First-principles data

| formula | symmetry | system | functional | remark | result | experiment |
|---|---|---|---|---|---|---|
| CaIn2P2 | R-3m, no. 166 | at a temperature of 300 K | r²SCAN+rVV10 | - | median free path ℓ of the phonons that carry heat 87 nm; thermal-conductivity-weighted median phonon group velocity 2.5 km s⁻¹; median lifetime of heat-carrying phonons 31 ps | - |
| K4ZnAs2 | R-3m | - | r²SCAN and r²SCAN+rVV10 | - | highest polar longitudinal optical phonon frequency 346 cm-1 | - |
| Ni2SbTe2 | P63/mmc, no. 194 | - | PBEsol + spin-orbit coupling | - | a-axis resistivity at 300 K 18 μΩ cm; c-axis resistivity at 300 K 34 μΩ cm | - |
| AgZn2AlSe4 | I-42m | holes | r²SCAN + spin-orbit coupling | - | thermopower at 600 K for a doping level of 1e+18 cm⁻³ 665 uV/K; thermopower at 600 K for a doping level of 1e+19 cm⁻³ 468 uV/K; thermopower at 600 K for a doping level of 1e+20 cm⁻³ 282 uV/K; thermopower at 600 K for a doping level of 1e+21 cm⁻³ 136 uV/K | - |
| CdSnAsP | R3m, no. 160 | at a temperature of 600 K | r²SCAN+rVV10 | - | median free path ℓ of the phonons that carry heat 74 nm; thermal-conductivity-weighted median phonon group velocity 2.0 km s⁻¹; median lifetime of heat-carrying phonons 37 ps | - |
| KPt2S3 | R-3m, no. 166 | holes | r²SCAN + spin-orbit coupling | The undoped crystal's own electrons and holes change the coefficient by 10 μV/K or more up to 10¹⁸ per cm³ at 900 K, and the second set's often at heavier doping and lower temperature too. Those values hang on the gap, and on giving electrons and holes the same relaxation time. r2SCAN usually makes a gap too narrow. HSE06 gives these bands a gap of 2.03 eV | thermopower at 300 K for a doping level of 1e+18 cm⁻³ 687 uV/K; thermopower at 300 K for a doping level of 1e+19 cm⁻³ 489 uV/K; thermopower at 300 K for a doping level of 1e+20 cm⁻³ 291 uV/K; thermopower at 300 K for a doping level of 1e+21 cm⁻³ 95 uV/K | - |
| InPS4 | I-4, no. 82 | CB electrons | HSE06 + spin-orbit coupling | - | thermopower at 600 K for a doping level of 1e+18 cm⁻³ -580 uV/K; thermopower at 600 K for a doping level of 1e+19 cm⁻³ -387 uV/K; thermopower at 600 K for a doping level of 1e+20 cm⁻³ -226 uV/K; thermopower at 600 K for a doping level of 1e+21 cm⁻³ -111 uV/K | - |
| PdVO4 | I41md, no. 109 | - | r2SCAN | - | mean phonon frequency 391 cm-1; θD (from mean phonon frequency) 749 K; largest phonon band gap 0 cm-1; zero-point vibrational energy 72.7 meV/atom; specific heat capacity at constant volume cV (T = 298 K) 0.496 J g⁻¹ K⁻¹ | - |
| Ba2MgAs2 | Cmc21, no. 36 | CB electrons | r²SCAN + spin-orbit coupling | - | thermopower at 900 K for a doping level of 1e+18 cm⁻³ -579 uV/K; thermopower at 900 K for a doping level of 1e+19 cm⁻³ -385 uV/K; thermopower at 900 K for a doping level of 1e+20 cm⁻³ -205 uV/K; thermopower at 900 K for a doping level of 1e+21 cm⁻³ -93 uV/K | - |
| Zn2SeS | R3m | - | r2SCAN | - | highest linear electro-optical (Pockels) coefficient 2.45 pm/V; largest EO figure of merit n³r 35.1 pm/V; maximum electro-optic figure of merit n³r/ε (ε along the field) 3.89 pm/V | - |
| CsPd2F5 | Imma, no. 74 | - | r2SCAN | - | percent change in lattice parameter a per 1% change in volume 0.63; relative change in lattice constant b (%) for a volume expansion of 1% 0.06; percentage change in lattice constant c for a volume change of 1% 0.31 | - |
| LuIrSi | Pnma | electrons | r²SCAN + spin-orbit coupling | The undoped crystal's own electrons and holes change the coefficient by 10 μV/K or more up to 10²¹ per cm³ at 300 K, up to 10²¹ at 600 K and up to 10²¹ at 900 K, and the second set's often at heavier doping and lower temperature too. Those values hang on the overlap, and on giving electrons and holes the same relaxation time. HSE06 gives these bands no gap | thermopower at 300 K for a doping level of 1e+18 cm⁻³ -5 uV/K; thermopower at 300 K for a doping level of 1e+19 cm⁻³ -5 uV/K; thermopower at 300 K for a doping level of 1e+20 cm⁻³ -5 uV/K; thermopower at 300 K for a doping level of 1e+21 cm⁻³ -6 uV/K | - |
| AlCr4Se8 | F-43m, no. 216 | at a temperature of 600 K | r2SCAN | - | median free path ℓ of the phonons that carry heat 44 nm; thermal-conductivity-weighted median phonon group velocity 2.1 km s⁻¹; median lifetime of heat-carrying phonons 14 ps | - |
| CaFe2O4-type CaCo2O4 | - | - | r²SCAN+U | - | centre of the most intense infrared absorption band 606 cm-1; IR intensity of the most intense mode 980 km/mol; summed IR intensity ΣI_IR 3549 km/mol; highest polar longitudinal optical phonon frequency 704 cm-1 | - |
| Gd2W2O9 | P21/c, no. 14 | - | r2SCAN | - | distance to the convex hull 0.0 meV/atom; atomisation energy per atom 6.79 eV atom⁻¹; mass per unit volume 8.51 g/cm³; formation energy with SOC -2.970 eV atom⁻¹ | formation enthalpy = -3795 kJ/mol (298 K) |
| 3C-SiC | F-43m | - | r2SCAN | without LO-TO splitting | highest Γ-point phonon frequency 799 cm-1 | highest zone-centre phonon = 797.5 cm⁻¹ (3C (zinc blende), 292 K, FTIR reflectance) |
| NiBi2 | C2/m, no. 12 | - | PBEsol + spin-orbit coupling | - | phonon energy ħω below which 50% of the resistivity ρ(77 K) arises 7.9 meV | - |
| low-temperature NaTiSi2O6 pyroxene | - | - | r²SCAN+U | - | Na RMS displacement per axis at 0 K 0.066 Å; Ti RMS displacement per axis at 0 K 0.039 Å; Si RMS displacement per axis at 0 K 0.040 Å; O RMS displacement per axis at 0 K 0.056 Å | - |
| strontium pyroniobate | Cmcm, no. 63 | holes | r²SCAN + spin-orbit coupling | - | thermopower at 900 K for a doping level of 1e+18 cm⁻³ 814 uV/K; thermopower at 900 K for a doping level of 1e+19 cm⁻³ 615 uV/K; thermopower at 900 K for a doping level of 1e+20 cm⁻³ 417 uV/K; thermopower at 900 K for a doping level of 1e+21 cm⁻³ 220 uV/K | - |
| neodymium oxytelluride | I4/mmm, no. 139 | - | r²SCAN + spin-orbit coupling | - | undoped conductivity σ divided by scattering time τ at 900 K 0.00022 ×10¹⁸ per Ω m s | - |
| CaSnS2 | P21/m, no. 11 | - | HSE06 + spin-orbit coupling | - | relaxation-time-normalized electrical conductivity of the undoped crystal along its most conductive axis at 600 K 0.0023 ×10¹⁸ per Ω m s; relaxation-time-normalized electrical conductivity of the undoped crystal along its most conductive axis at 900 K 0.055 ×10¹⁸ per Ω m s; σ2/τ (undoped, 600 K) 0.0018 ×10¹⁸ per Ω m s; σ2/τ (undoped, 900 K) 0.039 ×10¹⁸ per Ω m s; undoped σ/τ along the least conducting axis at 600 K 0.00022 ×10¹⁸ per Ω m s; undoped σ/τ along the least conducting axis at 900 K 0.0047 ×10¹⁸ per Ω m s | - |
| InCrAsO6 | P42nm, no. 102 | - | r²SCAN+U | has imaginary modes | most negative phonon frequency -16 cm-1 | - |
| AgCuGeSe3 | Cc, no. 9 | - | r²SCAN + spin-orbit coupling | The undoped crystal's own electrons and holes change the coefficient by 10 μV/K or more up to 10¹⁹ per cm³ at 300 K, up to 10²⁰ at 600 K and up to 10²⁰ at 900 K, and the second set's often at heavier doping and lower temperature too. Those values, of which some even have their sign reversed, hang on the gap, and on giving electrons and holes the same relaxation time. r2SCAN usually makes a gap too narrow. HSE06 gives these bands a gap of 0.41 eV | intrinsic Seebeck coefficient at 300 K -62 uV/K; intrinsic Seebeck coefficient at 600 K -48 uV/K; intrinsic Seebeck coefficient at 900 K -55 uV/K | - |
| Pr3Sn5 | Cmcm | Pr 3d core level, reference: fcc praseodymium, in space group 225 | r2SCAN | - | core-level ΔEb 0.75 eV; core-level shift excluding final-state screening 0.53 eV; screening contribution to the core-level shift 0.22 eV | - |
| YPtSn | P-62m, no. 189 | - | r2SCAN | - | λep 0.20; relative contribution of the three lowest phonon branches to λ 36 %; Tc 0.00 K; Tc (anisotropic) 0.00 K; phonon-enhanced Sommerfeld coefficient 2.5 mJ/(K² mol of formula units); total DOS at the Fermi level (both spins) 0.30 per eV per atom | - |
| Cu2ZnSiTe2Se2 | C2, no. 5 | - | r2SCAN | - | largest thickness-shear coupling k² 0.1 %; maximum e31,f of a clamped film 0.07 C/m2; max. energy harvesting FoM 0.1 GPa | - |
| platinum ditelluride | P-3m1, no. 164 | at a temperature of 300 K | r²SCAN+rVV10 | metallic, and in good metals electrons carry most of the heat; the lattice part leaves out scattering by electrons, so may be too high | κe at 300 K (Wiedemann–Franz, r2SCAN) 22 W m-1 K-1; phonon thermal conductivity 13 W m-1 K-1; kL (no isotope scattering) 14 W m-1 K-1; lattice thermal conductivity including grain-boundary scattering (100 nm grains) 8.4 W m-1 K-1; lattice component of thermal diffusivity 8.2 mm²/s; CV per unit volume 1.61 MJ/(m³ K); anharmonic phonon line width in % of frequency (heat-capacity-weighted average) 0.46 | - |
| ordered Ge0.125Si0.875O2 | P3121, no. 152 | holes | HSE06 + spin-orbit coupling | The holes are so heavy that they may hop rather than move in bands, which the calculation assumes | peak τ-scaled power factor σS²/τ at 300 K 3.6 ×10¹⁰ W/(m K² s); peak τ-scaled power factor σS²/τ at 600 K 6.2 ×10¹⁰ W/(m K² s); peak τ-scaled power factor σS²/τ at 900 K 7.2 ×10¹⁰ W/(m K² s) | - |
| Al2GeTe | I-42d, no. 122 | at a temperature of 600 K | r²SCAN+rVV10 | - | phonon thermal conductivity 10 W m-1 K-1; kL (no isotope scattering) 11 W m-1 K-1; lattice thermal conductivity including grain-boundary scattering (100 nm grains) 4.8 W m-1 K-1; lattice component of thermal diffusivity 6.9 mm²/s; CV per unit volume 1.52 MJ/(m³ K); anharmonic phonon line width in % of frequency (heat-capacity-weighted average) 1.8 | - |
| cesium tellurite | P321, no. 150 | - | r²SCAN+rVV10 | has imaginary modes | most negative phonon frequency -14 cm-1; maximum phonon wavenumber 769 cm-1; zone-center wavenumber νLO of the highest longitudinal mode 768 cm-1 | - |
| MgTaRuRh | F-43m, no. 216 | - | r2SCAN | - | (1/ρ)(dρ/dT) at 300 K 0.37 % per K; electrical resistivity at 77 K 1.9 μΩ cm; lowest 8 nm nanowire resistivity among the three axes at 300 K 84 μΩ cm; current-weighted electron mean free path at 300 K 60 nm; Drude relaxation time at 300 K 120 fs; electronic part of the thermal conductivity at 300 K derived from the electrical resistivity via the W–F law 50 W m-1 K-1 | - |
| Janus SnSeS | P3m1, no. 156 | - | r²SCAN + spin-orbit coupling | The undoped crystal's own electrons and holes change the coefficient by 10 μV/K or more up to 10¹⁸ per cm³ at 900 K, and the second set's often at heavier doping and lower temperature too. Those values hang on the gap, and on giving electrons and holes the same relaxation time. r2SCAN usually makes a gap too narrow. HSE06 gives these bands a gap of 1.48 eV | conductivity-to-relaxation-time ratio (undoped, a direction, 600 K) 0.00044 ×10¹⁸ per Ω m s; conductivity-to-relaxation-time ratio (undoped, a direction, 900 K) 0.031 ×10¹⁸ per Ω m s; σcc/τ at zero doping and T = 600 K 0.00016 ×10¹⁸ per Ω m s; σcc/τ at zero doping and T = 900 K 0.011 ×10¹⁸ per Ω m s | - |